At the OFR2 level, Co2AlSi in Fm-3m (spins alternating (110) planes) shows a magnetic moment per atom of 0.0 μ_B/atom.
According to rev-vdW-DF2, super-tetragonal FeBiO$_3$ (uniaxial ε_[100] = +3%, ε$_⊥$ = 0) (remark: doubtful) has a hole effective mass (harmonic mean over directions) of 2.670 m_0.
At the rVV10 level, P in Pm-3m (at 10 GPa) shows a volume per atom of 14 A^3/atom. Measurements on P (Cmce) at ambient pressure find a volume of 19.03 Å³/atom (293 K, diffraction).
At the HISS level, alpha-O (at 3 GPa) shows a calculated energy gap of 4.8 eV.
According to PBEsol, Zn$_3$SiGe$_2$C$_3$S$_3$ in P31m (P31m atomic arrangement with 67% mixed pairs) has a volume per atom of 15 A^3/atom.
At the HSE06 level, Sc$_4$As$_2$Se$_3$ in C2/m (+3% [010] uniaxial strain) shows a calculated energy gap of 0.9 eV.
According to PBEsol+D3(BJ), CsICl$_6$ in R$\bar{3}$ ((0001) plane strained biaxially by -1.5%) has a calculated energy gap of 2.0 eV.
At the TM level, copper tin telluride (Cu$_2$SnTe$_3$) in Imm2 ((010) plane strained biaxially by +1%) shows a DOS within ~0.2 eV of E$_F$ of 0.122 states/eV per atom.
According to PBEsol, rock-salt ZnTe in Fm-3m has a density of 7.075 g/cm³, a mean NN distance of 2.829 Å, an a-axis lattice constant of 5.658 Å and a ⟨d⟩ from the Zn site to its 6 NNs of 2.829 Å. In the lab, ZnTe (cubic, F-43m) shows a density of 5.636 g/cm³ (single crystal, 298 K).
At the LDA level, nickel boride (NiB$_4$) in R$\bar{3}$m ((0001) plane strained biaxially by +0.8%) shows a DOS within ~0.2 eV of E$_F$ of 0.177 states/eV per atom, a strain energy per atom of 1.189 meV/atom and a mean in-plane stress σ$_∥$ (positive = tensile) of 3.433 GPa.
According to r²SCAN, anti-CdCl2-type Y$_2$C ((10$\bar{1}$0) plane strained biaxially by -0.75%) has a DOS within ~0.2 eV of E$_F$ of 0.756 states/eV per atom, a Fermi-surface average of v$_F$ of 2.248 10⁵ m/s, a strain energy per atom of 1.241 meV/atom and a mean in-plane stress σ$_∥$ (positive = tensile) of -1.104 GPa.
At the PBE0-1/3 level, C$_8$H$_6$Te$_2$ in P2$_1$/c (at 1.5 GPa) shows a calculated minimum direct band gap of 3.624 eV.
According to rVV10, CeHI$_2$ in R3m has a DOS within ~0.2 eV of E$_F$ of 1.570 states/eV per atom, a Fermi-surface average of v$_F$ of 0.202 10⁵ m/s, a DOS spin polarization near E$_F$ of 100 % and a maximum local spin moment of 0.974 μ_B.
According to AM05, RhCu3 in I4/mmm has a DOS within ~0.2 eV of E$_F$ of 0.697 states/eV per atom and a Fermi-surface average of v$_F$ of 2.199 10⁵ m/s.
At the rMS-RPBEl level, intermetallic Ti$_2$Cu$_2$WRu$_3$ in P4mm (at the lattice parameters of Ta$_2$Ti$_2$WRu$_3$) shows a calculated energy gap of 0.0 eV.
According to EAM (force field), intermetallic Co$_3$PtNi$_4$ in P4/mmm has an elastic stiffness constant C$_{44}$ of 100.8 GPa, a Hill-averaged Poisson ratio of 0.341, a polycrystalline longitudinal sound velocity of 4.918 km/s, a transverse sound velocity v$_t$ of the polycrystalline aggregate of 2.413 km/s and a θ$_D$ from the mean sound velocity of 358.5 K.
According to rev-vdW-DF2, Zr$_4$N$_4$AtI$_3$ in Pmm2 has a total-energy difference E − E(ordered Fmm2) of 0.163 meV/atom.
According to PBEsol, NbHf$_3$C$_3$N in Amm2 has a DOS within ~0.2 eV of E$_F$ of 0.268 states/eV per atom.
At the r²SCAN level, rhombohedral FeLaO$_3$ in R$\bar{3}$c (+2% [11$\bar{2}$0] uniaxial strain) (remark: doubtful: the cells may differ in a second way, such as a distortion that only some of them made, so their differences needn't come from the stated change) shows an a-axis lattice constant of 5.567 Å, a c-axis lattice parameter of 13.53 Å, a minimum distance from La to its nearest neighbors of 2.396 Å and a longest La–X distance (X = first-shell neighbor) of 3.073 Å.
At the PET-OMat-S (machine-learned potential) level, intermetallic TiNb$_2$Pb in P4$_2$/mmc shows a lowest ω$_{opt}$(Γ) (< 0 if imaginary) of 62.55 cm-1.
At the r²SCAN level, silver titanium tin sulfide (AgTiSnS$_4$) in Imma (-2% [001] uniaxial strain) shows a calculated energy gap of 0.0 eV.
At the PET-OMat-S (machine-learned potential) level, Au5Li in P-62m shows a lowest ω$_{opt}$(Γ) (< 0 if imaginary) of 44.77 cm-1.
At the PBEsol+U level, Cs2UO4 in Cmmm (+3% uniaxial strain along [100]) shows a strain energy per atom of 1.324 meV/atom and a tension-positive uniaxial stress of 0.545 GPa.
At the vdW-DF2 level, VK$_2$Cl$_5$Br in I4mm (at the lattice parameters of Tl$_2$VCl$_5$Br) shows a magnetic moment per atom of 0.1 μ_B/atom.